Benchmark for Sr3ZnRhO6 (R-3c)

Volume. Calculations give 13.43 Å³/atom with r²SCAN. In the lab it is 13.48 Å³/atom (diffraction).